Q: What does HSE06 give for Ba<sub>2</sub>PdH<sub>4</sub> (space group I4/mmm)?
A: The energy of formation is -0.6 eV per atom.

Task: estimate the PET-OMAD-S+D3(BJ) (machine-learned potential) result for beryllium selenide (space group P4/nmm) (+1% uniaxial deformation along [100], cell otherwise fixed).
Answer: energy relative to the unstrained cell 0.725 meV/atom and uniaxial stress, positive in tension 1.356 GPa

Task: estimate the r2SCAN result for CuAgGa2Br8 (space group C2) (at 3 GPa).
Answer: static permittivity 6

Task: estimate the r2SCAN result for Li<sub>2</sub>HgBr<sub>4</sub> (space group I-42m) (external pressure of 0.5 GPa).
Answer: static permittivity 7

Task: estimate the r2SCAN result for RbIn2BiI6 (space group R3).
Answer: volume 49 Å³ per atom

Q: What does PBEsol give for MgAu<sub>2</sub>Ga (space group P4/mmm)?
A: The elastic constant C33 is 120.6 GPa, the elastic constant C44 is 27.84 GPa, the Poisson's ratio (Hill average) is 0.429, the longitudinal speed of sound in a polycrystal is 3.231 km/s, the transverse speed of sound in a polycrystal is 1.138 km/s and the elastic Debye temperature is 150.3 K.

Q: What does PBEsol give for B33 HfNi (space group Cmcm)?
A: The volume is 16 Å³ per atom.

Task: estimate the HSE06 result for VPd<sub>2</sub>Zn (space group P4/mmm).
Answer: volume 14 Å³ per atom

Task: estimate the PET-OMat-S (machine-learned potential) result for Ta<sub>2</sub>Si<sub>3</sub>C<sub>4</sub>Ge (space group I-4m2) ((110) in-plane biaxial strain of -3%).
Answer: energy relative to the unstrained cell 12.70 meV/atom and mean in-plane stress, positive in tension -5.110 GPa

Task: estimate the PBEsol result for indium disilicate (space group Fd-3m).
Answer: volume 10 Å³ per atom
Experimentally, In2Si2O7 (C2/m) has a volume of 11.89 Å³/atom (300 K, diffraction).

Q: What does HSE06 give for HfFeIrIn (space group F-43m) ((110) in-plane biaxial strain of -1.2%)?
A: The energy relative to the unstrained cell is 6.279 meV/atom and the mean in-plane stress, positive in tension is -5.380 GPa.

Q: What does r2SCAN give for Zr<sub>2</sub>V<sub>2</sub>C<sub>3</sub>Si (space group Imm2)?
A: The energy of formation is -0.3 eV per atom.

Task: estimate the HSE06 result for ZrNb2Te6 (space group P-31m) (on the lattice of ZrTi2Te6).
Answer: density of states within about 0.2 eV of the Fermi level 0.584 states/eV per atom

Q: What does r2SCAN give for Mg2Cd3Se2Te3 (space group Imm2)?
A: The volume is 32 Å³ per atom.

Task: estimate the LDA result for WRuNi2 (space group I-4m2) (remark: doubtful: it includes the strain energy of another functional's geometry).
Answer: energy of formation -0.1 eV per atom

Task: estimate the r2SCAN result for NbRh<sub>3</sub> (space group Pm-3m) ((111) in-plane biaxial strain of -2%).
Answer: density of states within about 0.2 eV of the Fermi level 0.507 states/eV per atom, mean Fermi velocity 5.675 10⁵ m/s and mean in-plane stress, positive in tension -13.45 GPa